PBEsol predicts that Ge5Si11 (space group Pm) (-1% biaxial strain in the (010) plane) (remark: doubtful: the gap is so narrow that the bands may be crossed or inverted) has a calculated band gap of 0.06 eV.
PBEsol predicts that half-Heusler TiNiSi (-3.6% isotropic strain within the (110) plane) has a calculated band gap of 0.60 eV.
As measured, MgGeP2 (sphalerite, F-43m) has a band gap of 2.0 eV. HSE06 gives MgGeP2 (space group R-3m) a calculated band gap of 0.00 eV.
Experimentally, unstrained Lu2O3 (cubic, Ia-3) has a band gap of 5.8 eV. PBEsol gives A-type Lu2O3 (space group P-3m1) (-1.5% biaxial strain in the (0001) plane) a calculated band gap of 3.81 eV.
HSE06@PBE gives Ba2LaNbO6 (space group C2/m) (-3% isotropic strain within the (100) plane) a calculated band gap of 5.11 eV.
HSE06@PBE gives Pb3BrI5 (space group P3m1) a calculated band gap of 2.75 eV.
PBEsol gives WCoSi (space group Amm2) (under uniaxial strain of +1.6% in the [010] direction) a calculated band gap of 0.00 eV.
When unstrained HgO (Pnma) is measured, the band gap is 2.19 eV (photoconductivity). GW (G₀W₀@PBE) gives hexagonal HgO (-0.75% isotropic strain within the (0001) plane) a calculated band gap of 2.09 eV.
PBEsol predicts that Li4MoFe3P4 (space group Amm2) has a calculated band gap of 0.00 eV.
r2SCAN+D3(BJ) predicts that a sheet of Zn2NBr (+2% biaxial strain in its plane) has a calculated band gap of 0.93 eV.
HSEsol gives Pb2Cd2SnSe5 (space group R3m) a calculated band gap of 0.63 eV.
PBE0 predicts that HfGeSi2O8 (space group I-4m2) (-2% isotropic strain within the (001) plane) has a calculated band gap of 4.25 eV.
r2SCAN+rVV10 gives InSbNAs (space group P3m1) (on the lattice of InGaNAs) a calculated band gap of 0.00 eV.
When ZrO2 (P42/nmc) is measured, the band gap is 5.8 eV (tetragonal). HSE03 gives ZrO2 (space group P42/nmc) a calculated band gap of 5.45 eV.
Measurements on Zr0.5Ti0.5O2 (alloy, Pbcn) find a band gap of 3.65 eV (diffuse reflectance at room temperature). r2SCAN predicts that ordered Zr0.5Ti0.5O2 (space group P2/c) has a calculated band gap of 3.25 eV.
LDA (VWN) predicts that ordered Sn0.5Ge0.5O (space group P4/nmm) has a calculated band gap of 0.87 eV.
PBEsol0 gives beta-Ge3N4 a calculated band gap of 4.22 eV.
Experiment gives SnSe (Pnma) a band gap of 0.9 eV (orthorhombic GeS type). PBE0@PBE gives α-SnSe (space group Pnma) (remark: doubtful: the step to a band edge, which was taken from another method's bands, may not hold here) a calculated band gap of 1.67 eV.
In the lab, InS (orthorhombic, Pnnm) at ambient pressure shows a band gap of 1.9 eV. LDA predicts that InS (space group P63/mmc) (under an applied pressure of 1.5 GPa) has a calculated band gap of 0.00 eV.
r2SCAN gives SnBi (space group Fm-3m) a calculated band gap of 0.00 eV.
PBE0 gives Sn3Ge2Si (space group P3m1) a calculated band gap of 0.00 eV.
PBEsol gives Hf2NbCN2 (space group I4mm) a calculated band gap of 0.00 eV.
PBEsol gives PbTiO3 (space group P4mm) a calculated band gap of 1.71 eV.
HSE06 gives Cu2ZnSnS4 (space group I-4) (+1.6% biaxial strain in the (001) plane) a calculated band gap of 1.23 eV.
AM05 predicts that ScTe (space group P63/mmc) has a calculated band gap of 0.00 eV.
revTPSS gives Cu2CoAl (space group P3m1) a calculated band gap of 0.00 eV.
GW (G₀W₀@PBE) gives NaICl2 (space group R-3m) a calculated band gap of 4.13 eV.
As measured, NiCl2 (R-3m) has a band gap of 4.7 eV (single crystal, 100 K, photoconductivity). LDA predicts that CdCl2-type NiCl2 (space group R-3m) has a calculated band gap of 0.45 eV.
In the lab, unstrained GeBi4Te7 (P-3m1) shows a band gap of 0.21 eV (powder, temperature dependence of resistivity in the intrinsic region). rev-vdW-DF2 predicts that GeBi4Te7 (space group P-3m1) (applied [11-20]–[1-100] shear of +4.5%) has a calculated band gap of 0.25 eV.
PBEsol gives In3Cu5O4 (space group C2) (+2% biaxial strain in the (001) plane) a calculated band gap of 0.00 eV.
PBE gives ordered LiTa0.5Nb0.5O3 (space group R-3) (+1.2% isotropic strain within the (0001) plane) a calculated band gap of 2.75 eV.
revPBE gives zinc blende MgS a calculated band gap of 3.66 eV.